Simulation summary

At the MACE-MPA-0 (machine-learned potential) level, TaNb₅N₆ (P6̄, no. 174) (remark: without LO-TO splitting) shows a maximum zone-center phonon frequency (no LO-TO splitting) of 582 cm-1.
At the WC level, Ni₂PCl (P4̄m2, no. 115) ((001) plane strained biaxially by +3%) (remark: without LO-TO splitting) shows a maximum zone-center phonon frequency (no LO-TO splitting) of 497 cm-1.
At the DFT (PBE) level, an ultrathin sheet of tungsten(IV) oxide (WO₂) (remark: without LO-TO splitting) shows a maximum zone-center phonon frequency (no LO-TO splitting) of 695 cm-1.
At the DFT (PBE) level, titanium(IV) oxide (TiO₂) (Pa3̄, no. 205) (lattice parameters set to SnO₂ values) (remark: without LO-TO splitting) shows a maximum zone-center phonon frequency (no LO-TO splitting) of 508 cm-1. Measurements on unstrained TiO2 (P42/mnm) find a highest zone-centre phonon of 828 cm⁻¹ (300 K, polarised Raman).
At the DFT (PBE) level, In₃Au (Fm3̄m, no. 225) (remark: without LO-TO splitting) shows a maximum zone-center phonon frequency (no LO-TO splitting) of 101 cm-1.
According to MACE-MPA-0 (machine-learned potential), NaScMn₂O₆ (I4̄2m, no. 121) (remark: not the ground state; without LO-TO splitting) has a maximum zone-center phonon frequency (no LO-TO splitting) of 621 cm-1.
According to DFT (PBE), cubic strontium difluoride (Fm3̄m, no. 225) (remark: without LO-TO splitting) has a maximum zone-center phonon frequency (no LO-TO splitting) of 273 cm-1. When it is measured, the highest zone-centre phonon is 383 cm⁻¹ (fluorite, 300 K).
At the GFN1-xTB (tight binding) level, In2AsP (P-4m2) (remark: without LO-TO splitting) shows a maximum zone-center phonon frequency (no LO-TO splitting) of 326 cm-1.
According to PBE+D3(BJ), AgO₄I (I4̄2m, no. 121) ((001) plane strained biaxially by -0.5%) (remark: without LO-TO splitting) has a maximum zone-center phonon frequency (no LO-TO splitting) of 764 cm-1.
At the PET-OMAD-S (machine-learned potential) level, Sc₂Zn₂CP₂ (P6̄m2, no. 187) (remark: without LO-TO splitting) shows a maximum zone-center phonon frequency (no LO-TO splitting) of 719 cm-1.
At the DFT (LDA) level, wurtzite GaN (P63mc) (+2% biaxial strain in the (0001) plane) (remark: without LO-TO splitting) shows a maximum zone-center phonon frequency (no LO-TO splitting) of 701 cm-1. As measured, unstrained GaN (P63mc) has a highest zone-centre phonon of 692 cm⁻¹ (300 K, inelastic x-ray scattering).
According to DFT (r2SCAN), La₂SSe₂ (P6̄m2, no. 187) (remark: without LO-TO splitting) has a maximum zone-center phonon frequency (no LO-TO splitting) of 313 cm-1.
According to DFT (PBEsol), GaAlN₂ (R3m, no. 160) (remark: without LO-TO splitting) has a maximum zone-center phonon frequency (no LO-TO splitting) of 707 cm-1.
At the DFT (LDA) level, InAlO₃ (R3m, no. 160) (remark: without LO-TO splitting) shows a maximum zone-center phonon frequency (no LO-TO splitting) of 670 cm-1.
At the DFT (r2SCAN) level, D022 tantalum trialuminide (remark: without LO-TO splitting) shows a maximum zone-center phonon frequency (no LO-TO splitting) of 369 cm-1.
At the revPBE level, GeSi₂ (P3m1, no. 156) ((112̄0) plane strained biaxially by -2.4%) (remark: without LO-TO splitting) shows a maximum zone-center phonon frequency (no LO-TO splitting) of 493 cm-1.